Q: What does r2SCAN give for 4H-SiC (P63mc)?
A: The volume is 10 Å³/atom.
In experiments on SiC (R3m), the volume is 10.36 Å³/atom (diffraction).

Task: estimate the r2SCAN result for TiZnAl<sub>2</sub> (No. 123).
Answer: volume 15 Å³/atom

Task: estimate the r2SCAN result for Li2MgVSi5O13 (P-1).
Answer: volume 11 Å³/atom

Q: What does r2SCAN give for W<sub>5</sub>FeB<sub>18</sub> (No. 156)?
A: The volume is 9 Å³/atom.